First-principles data

Q: What does GW (G₀W₀@HSE06) give for YInTi2O7 [Imma]?
A: The calculated band gap is 3.1 eV.

Q: What does DFT-LDA give for SbSnTe3 [R-3, no. 148]?
A: The calculated band gap is 0.0 eV.

Task: estimate the PBE0 result for CdCu2S2Se2Si [C2, no. 5] (strained +1.5% in shear between [100] and [010]).
Answer: calculated band gap 2.6 eV

Q: What does hybrid DFT (HSE06) give for AsS2SnY4 [P2/m, no. 10] (constrained to the Y4SnSbS2 lattice)?
A: The calculated band gap is 0.0 eV.

Q: What does hybrid DFT (HSE06) give for HfPt2S8Sn [P2/m, no. 10] ((001) plane strained biaxially by -1%)?
A: The calculated band gap is 0.6 eV.

Task: estimate the WC result for SrAgTeBr [P4/nmm] (on the lattice of SrAgTeCl).
Answer: calculated band gap 1.3 eV

Q: What does hybrid DFT (HSE06) give for InPt2SbTi2 [I-42d, no. 122] ((001) plane strained biaxially by +2.4%)?
A: The calculated band gap is 1.1 eV.

Task: estimate the HISS result for Ca8Rh [Fm-3m].
Answer: calculated band gap 0.0 eV

Task: estimate the HSE12 result for AlCu6Ti5 [Immm, no. 71].
Answer: calculated band gap 0.0 eV

Q: What does sX-LDA give for fcc Ar [Fm-3m] (at 1.5 GPa)?
A: The calculated band gap is 9.9 eV.
In experiments on Ar (Fm-3m) at ambient pressure, the band gap is 14.16 eV (limit of the j=3/2 exciton series).

Q: What does hybrid DFT (HSE06) give for GaHf4Pt [I422, no. 97]?
A: The calculated band gap is 0.0 eV.

Task: estimate the GW (G₀W₀@PBEsol) result for CdGeK2Te4 [I-42m, no. 121].
Answer: calculated band gap 1.5 eV

Q: What does hybrid DFT (HSE06) give for CuNiSn [P-62m, no. 189] (constrained to the PdNiSn lattice)?
A: The calculated band gap is 0.0 eV.

Q: What does BEEF-vdW give for Rh3ScZr2 [Immm, no. 71] (constrained to the Zr2TiRh3 lattice)?
A: The calculated band gap is 0.0 eV.

Task: estimate the hybrid DFT (HSE06) result for Cd3MgS3Te [P3m1, no. 156] (under 4 GPa pressure).
Answer: calculated band gap 1.1 eV

Q: What does TASK give for BaNiSe3 [P63/mmc, no. 194]?
A: The calculated band gap is 0.0 eV.